Computed values

Fe1 Mn1 Ni6 [P4/mmm], +2.4% equibiaxial strain in (110); PBE; volume 11.6 Å³/atom
Co2 Nb3 Ni1 Si3 [P3m1]; LDA; density of states within about 0.2 eV of the Fermi level 0.522 states/eV per atom
Mg1 O5 Zn4 [R3m]; SevenNet-0 (machine-learned potential); volume 12.4 Å³/atom
CaCdGeP2 [P63mc]; PBE; lowest optical phonon at the zone centre (negative if imaginary) 32.95 cm⁻¹
Al1 La1 O6 Sc1 Y1 [R3]; PBE (remark: doubtful); hole mass (harmonic mean over directions) 1.064 m_e
Cl2 In1 Te2 Y1, freestanding sheet; GLLB-SC; computed band gap 3.18 eV
zirconium monocarbide [P6_3/mmc]; PET-OMat-S (machine-learned potential); volume 15.4 Å³/atom; vs observed: ZrC (Fm-3m): volume = 12.98 Å³/atom (298 K, diffraction)
ScSbSe2Te [P2/m]; PBE+D3(BJ) (remark: doubtful: the gap is so narrow that the bands may be inverted); hole mass (harmonic mean over directions) 0.255 m_e
γ-InSe [R3m]; optB88-vdW; shear modulus (Hill average) 13.81 GPa; Young's modulus (Hill average) 35.24 GPa; elastic constant C11 60.61 GPa; elastic constant C12 19.20 GPa; elastic constant C13 13.77 GPa; elastic constant C33 33.12 GPa; vs observed: C33 = 36 GPa
Mo2Se3Te [P-3m1]; LDA (remark: doubtful: the gap is so narrow that the bands may be inverted); hole mass (harmonic mean over directions) 1.431 m_e
SnSi2CGe2 [P3m1], +2% biaxial strain in the (0001) plane; HSE06; computed band gap 0.00 eV
beta-tridymite silicon dioxide [P6_3/mmc], +2.4% equibiaxial strain in (0001); PBEsol; computed band gap 5.20 eV; vs observed: unstrained SiO2 (phase not stated): band gap = 9.0 eV (300 K)